DFT results

crystal & space group & measured & method & remark & result \\
\hline
Sc$_{4}$C & Cmce, no. 64 & - & SevenNet-0 (machine-learned potential) & - & bulk modulus B 63 GPa \\
Pd5Al2 & C2/c & - & LDA & doubtful: it includes the strain energy of another functional's geometry & ΔH$_{f}$ -0.7 eV atom⁻¹ \\
La$_{2}$Ni$_{3}$MnSi$_{4}$ & P$\bar{4}$m2, no. 115 & - & GGA-PBEsol & without LO-TO splitting & top zone-centre optical mode 355 cm^-1 \\
C$_{21}$H$_{12}$OS$_{2}$ & P2/c, no. 13 & volume 10.89 Å³/atom (293 K, diffraction) & rVV10 & - & average volume per atom 10 Å³ per atom \\